Compound & Symmetry & System & experiment & Functional & Remark & Result \\
\hline
lithium chloride LiCl & - & (110)-oriented film, ~12 Å thick, outermost Li replaced by Ag & - & PBEsol & - & computed minimum direct band gap 2.022 eV \\
lithium platinum oxide Li2PtO3 & C2/m & Cd dopant on a Li site (Cd_Li) (site 1 of 3), substitution level 1/12 & undoped Li2PtO3 (C2/m): band gap 2.3 eV (UV-visible reflectance) & HSE06 & - & computed largest spacing between adjacent energy levels near the Fermi level 3.095 eV; computed energy gap between occupied and unoccupied states 0.000 eV \\
barium vanadium oxide BaV2O6 & P21/c & - & - & PBEsol & - & V/N 13 Å^3/atom \\
neptunium gold silicide NpAu2Si2 & I4/mmm & - & - & r²SCAN & - & net spin moment 0.8 μB/atom \\
Ti2Mo3Si3 & C2/c & Mn substituting for Ti, 1 in 8 & - & r²SCAN+rVV10 & doubtful: it includes the strain energy of another functional's geometry & substitution energy 1.1 eV \\
LiO3 & Imm2 & (100) surface, 4.1 Å film & - & r²SCAN & - & average nearest-neighbour interatomic distance 1.518 Å; extent of the slab's atomic coordinates along the surface normal 2.546 Å; minimum interatomic distance 1.336 Å \\
sodium lithium lanthanum phosphide NaLi2LaP2 & P-3m1 & (11-20) slab, 10.7-Å-thick slab & - & HSE06 & - & E_surf 0.9 J m-2 \\
indium gallium nitride In2Ga3N5 & I-4m2 & O dopant on a N site (O_N) (site 2 of 3), substitution level 1/25 & In2Ga3N5 (alloy, P63mc): band gap 2.05 eV (film, optical transmission) & HSE06 & - & computed largest spacing between adjacent energy levels near the Fermi level 1.334 eV; computed energy gap between occupied and unoccupied states 0.000 eV \\
Hf-Cu-Ga compound Hf2Cu3Ga & Fmmm & Ag dopant on a Cu site (Ag_Cu) (site 1 of 2), doped with 8.33% silver & - & r²SCAN & - & mean density of states in a window of roughly ±0.4 eV centred on EF 0.638 states/eV per atom \\
indium gallium aluminum phosphide InGa2Al4P7 & Imm2 & neutral Ga on the P site (Ga_P) (site 2 of 7), 28 atoms per supercell & - & PBEsol+D3 & doubtful: the moment doesn't fit the electron count, so bands are partly filled on this k-mesh & total spin moment ms of the cell 0.900 μB; maximum local spin moment 0.124 μB \\
Pt-Al-In compound Pt4Al5In & Cm & - & - & HSE06 & - & mean density of states in a window of roughly ±0.4 eV centred on EF 0.161 states/eV per atom; ΔH_mix relative to Pt2In3 (P-3m1) and Pt2Al3 (P-3m1) 25.48 meV atom⁻¹ \\
Sn4TeS7 & - & neutral missing Sn atom (v_Sn) (next to 6 S) in a sheet, 36 atoms per supercell & - & r²SCAN+D3(BJ) & doubtful & electron affinity (EA) 5.4 eV \\